First-principles data

Pt2Al3 (R-3m)
functional: HISS
calculated energy band gap: 0.00 eV

orthorhombic Ga3In3NPSb4 (No. 25)
functional: LAK
remark: doubtful: it includes the strain energy of another functional's geometry
ΔH_f: -0.14 eV per atom

Hf2ZrSnSe8 (P3m1), +3.6% shear strain between [11-20] and [0001]
functional: PET-OMat-S+D3(BJ) (machine-learned potential)
lowest optical phonon frequency at Γ (imaginary shown as negative): 14.46 cm-1

monoclinic W4Nb2TaMo (No. 12)
functional: PET-OMat-S (machine-learned potential)
lowest optical phonon frequency at Γ (imaginary shown as negative): 136.5 cm-1

cubic SrCl2
functional: GW (G0W0 from PBE)
calculated direct band gap: 8.019 eV
experiment: band gap = 7.5 eV (Cl K and L2)

trigonal Cu2BaSe2 (No. 164)
functional: DFT-HSE06
ΔH_f: -1.04 eV per atom

orthorhombic Ir2TiSc (No. 65), lattice parameters set to ScHfIr2 values
functional: optB88-vdW
density of states within about 0.2 eV of the Fermi energy: 0.781 states/eV per atom
mean Fermi velocity ⟨v_F⟩: 3.567 10⁵ m/s

orthorhombic CuSr2O3 (No. 71), (001) plane strained biaxially by +1.2%
functional: HSE12
calculated energy band gap: 0.00 eV
experiment: unstrained CuSr2O3 (single-chain cuprate, Immm): band gap = 1.5 eV

Co2PdPt5 (I4/mmm), +2.4% uniaxial strain along [001]
functional: LDA (VWN)
density of states within about 0.2 eV of the Fermi energy: 1.514 states/eV per atom
spin polarization near the Fermi level: -47.53 %
maximum atom-resolved spin moment: 1.949 μB

Mg2ZnGa5 (Cmmm)
functional: PET-MAD-S 1.6 (machine-learned potential)
ΔH_f: -0.02 eV per atom

rhombohedral Al2PAs (No. 160), (0001) plane strained biaxially by +0.75%
functional: PBEsol on HSE06 bands+SOC
300 K electron mobility averaged over x, y and z: 456.1 cm²/Vs
mean electron mobility in the plane of strain at 300 K: 474.5 cm²/Vs
μ_e,⊥(300 K) along the strain-plane normal: 419.3 cm²/Vs

RhPdCuAl (F-43m), +2% biaxial strain in the (111) plane
functional: WC
density of states within about 0.2 eV of the Fermi energy: 0.282 states/eV per atom
mean Fermi velocity ⟨v_F⟩: 6.202 10⁵ m/s